Task: estimate the HSE06 hybrid DFT result for ordered In$_{0.2}$Al$_{0.8}$Sb [I$\bar{4}$].
Answer: mean atomic volume 30.4 Å³ per atom

Q: What does HSE06 hybrid DFT give for ScRhZnCd3 [R3m]?
A: The mean atomic volume is 18.3 Å³ per atom.

Q: What does r2SCAN meta-GGA give for Mn$_{2}$N [P6$_{3}$/mmc]?
A: The mean atomic volume is 8.6 Å³ per atom.

Q: What does r2SCAN meta-GGA give for Hg$_{4}$ZnSSe$_{4}$ [R3m]?
A: The mean atomic volume is 27.4 Å³ per atom.

Experimentally, SiS2 (I-42d) has a volume of 21.34 Å³/atom (diffraction).
Task: estimate the HISS result for SiS$_{2}$ [P3$_{2}$21].
Answer: mean atomic volume 21.3 Å³ per atom

Q: What does DFT-LDA give for BAl$_{3}$PSb$_{3}$ [R3m]?
A: The mean atomic volume is 24.0 Å³ per atom.

Q: What does r2SCAN meta-GGA give for HgCd$_{2}$SSe$_{2}$ [Cm]?
A: The mean atomic volume is 27.9 Å³ per atom.

In the lab, unstrained Mo (Im-3m) shows a volume of 15.58 Å³/atom (diffraction).
Task: estimate the spline MEAM (force field) result for Mo (-1% [110] uniaxial strain).
Answer: mean atomic volume 15.8 Å³ per atom

Q: What does HISS give for Ta6ZnGa2Al3 [C2]?
A: The mean atomic volume is 16.2 Å³ per atom.

Experimentally, NiGe (Pnma) has a volume of 13.40 Å³/atom (diffraction).
Q: What does r²SCAN+SOC give for NiGe [P213]?
A: The mean atomic volume is 12.7 Å³ per atom.

Q: What does GGA-PBEsol give for Mg$_{2}$ScZn$_{6}$ [P6/mmm]?
A: The mean atomic volume is 16.4 Å³ per atom.

In the lab, RhGa3 (Cmc21) shows a volume of 15.56 Å³/atom (diffraction).
Q: What does GGA-PBEsol give for RhGa$_{3}$ [Pm$\bar{3}$m]?
A: The mean atomic volume is 14.6 Å³ per atom.

Q: What does vdW-DF2 give for Tl$_{3}$VSeS$_{3}$ [R3m]?
A: The mean atomic volume is 31.4 Å³ per atom.

Q: What does SCAN+rVV10 give for VRu$_{2}$Zn [P4/mmm]?
A: The mean atomic volume is 13.1 Å³ per atom.

Q: What does vdW-DF3-opt2 give for ZnTi2Mo [P4/mmm]?
A: The mean atomic volume is 15.4 Å³ per atom.

Q: What does PET-OMAD-S (machine-learned potential) give for ordered In$_{0.5}$Ga$_{0.5}$N [R$\bar{3}$m] ((10$\bar{1}$0) biaxial strain, ε = +0.8%)?
A: The mean atomic volume is 11.1 Å³ per atom.

Q: What does PET-OMAD-S (machine-learned potential) give for AlZn [Cm]?
A: The mean atomic volume is 15.3 Å³ per atom.

Task: estimate the DFT-LDA result for InGaBi$_{2}$O$_{8}$ [P$\bar{1}$].
Answer: mean atomic volume 12.6 Å³ per atom

Task: estimate the AM05 result for Sr2AuNi2 [Immm].
Answer: mean atomic volume 21.2 Å³ per atom

Q: What does HSE06 hybrid DFT give for ZrTiCu [P4/nmm]?
A: The mean atomic volume is 17.3 Å³ per atom.

Q: What does AM05 give for trirutile MgBi$_{2}$O$_{6}$ ((001) biaxial strain, ε = +0.5%)?
A: The mean atomic volume is 13.1 Å³ per atom.

Task: estimate the GGA-PBEsol result for CdMgSSe [Pmn2$_{1}$].
Answer: mean atomic volume 25.3 Å³ per atom

Q: What does PET-OMat-S (machine-learned potential) give for Ag$_{3}$RhCu$_{6}$ [Pm]?
A: The mean atomic volume is 14.0 Å³ per atom.

Q: What does BLYP give for NiRhCo$_{8}$ [P4/m]?
A: The mean atomic volume is 11.8 Å³ per atom.